{"compound": "BaSrZrTiO6", "space_group": "F-43m", "method": "r2SCAN", "bulk modulus K [GPa]": 175}
{"compound": "HfSiO4", "space_group": "Pmn21", "method": "PBEsol", "bulk modulus K [GPa]": 244}
{"compound": "cubic Sn₃Ge₅", "space_group": "P-43m, cubic", "method": "PBE", "bulk modulus K [GPa]": 48}
{"compound": "cubic In₃GaSb₄", "space_group": "P-43m, cubic", "method": "MACE-MPA-0+D3(BJ) (machine-learned potential)", "bulk modulus K [GPa]": 47}
{"compound": "CoPtAl2", "space_group": "P21", "method": "MACE-MPA-0 (machine-learned potential)", "bulk modulus K [GPa]": 172}
{"compound": "monoclinic GaAlSb₂", "space_group": "Cm, monoclinic", "method": "PET-MAD-S 1.6 (machine-learned potential)", "remark": "doubtful: the cell is unstable against strain in DFT", "bulk modulus K [GPa]": 31}
{"compound": "Li3InGa", "space_group": "R3m", "method": "RPBE", "bulk modulus K [GPa]": 31}
{"compound": "orthorhombic Co₂Cu₃", "space_group": "Immm, orthorhombic", "method": "PET-OMat-S (machine-learned potential)", "bulk modulus K [GPa]": 161}
{"compound": "trigonal ScInAlN₃", "space_group": "P3m1, trigonal", "method": "PET-MAD-S 1.6 (machine-learned potential)", "bulk modulus K [GPa]": 217}
{"compound": "cubic Li₄Zn₄AsP₃", "space_group": "P-43m, cubic", "method": "MACE-MPA-0 (machine-learned potential)", "bulk modulus K [GPa]": 69}
{"compound": "orthorhombic In₂AlGaP₂As₂", "space_group": "Fmm2, orthorhombic", "method": "PBEsol", "bulk modulus K [GPa]": 69}
{"compound": "zinc-blende CdTe", "method": "LDA", "bulk modulus K [GPa]": 46, "experimental value": "bulk modulus 42 GPa (zincblende, powder, high-pressure XRD)"}
{"compound": "orthorhombic Zn₂Hg₂S₃Se", "space_group": "Pmm2, orthorhombic", "method": "PBE", "bulk modulus K [GPa]": 56}
{"compound": "monoclinic ScBiSb₂Se₃Te₃", "space_group": "Pm, monoclinic", "method": "SevenNet-0 (machine-learned potential)", "bulk modulus K [GPa]": 12}
{"compound": "monoclinic CaAs₃", "space_group": "C2/m, monoclinic", "method": "PET-OMAD-S (machine-learned potential)", "bulk modulus K [GPa]": 46}
{"compound": "tetragonal In₂PAs", "space_group": "I-42d, tetragonal", "method": "PBE", "bulk modulus K [GPa]": 54}
{"compound": "triclinic Sr₃CaZn₂W₂O₁₂", "space_group": "P1, triclinic", "method": "PET-OMAD-S (machine-learned potential)", "bulk modulus K [GPa]": 143}
{"compound": "cubic Sc₃InN₄", "space_group": "Pm-3m, cubic", "method": "LAK", "bulk modulus K [GPa]": 201}
{"compound": "monoclinic Li₂Pd₂PtSN₈", "space_group": "C2/m, monoclinic", "method": "PET-MAD-S 1.6 (machine-learned potential)", "bulk modulus K [GPa]": 126}
{"compound": "monoclinic TiSn₄S₁₀", "space_group": "C2/m, monoclinic", "method": "PET-MAD-S 1.6+D3(BJ) (machine-learned potential)", "bulk modulus K [GPa]": 38}
{"compound": "rhombohedral Zn₅SSe₂Te₂", "space_group": "R3m, rhombohedral", "method": "SevenNet-0+D3(BJ) (machine-learned potential)", "bulk modulus K [GPa]": 61}
{"compound": "Co3Pt2Ni3", "space_group": "P4mm", "method": "MACE-MPA-0 (machine-learned potential)", "bulk modulus K [GPa]": 212}
{"compound": "Ta3Nb", "space_group": "Fm-3m", "method": "PBE", "bulk modulus K [GPa]": 192}
{"compound": "half-Heusler LiZnAs", "space_group": "F-43m, cubic", "method": "PET-OMAD-S (machine-learned potential)", "bulk modulus K [GPa]": 58}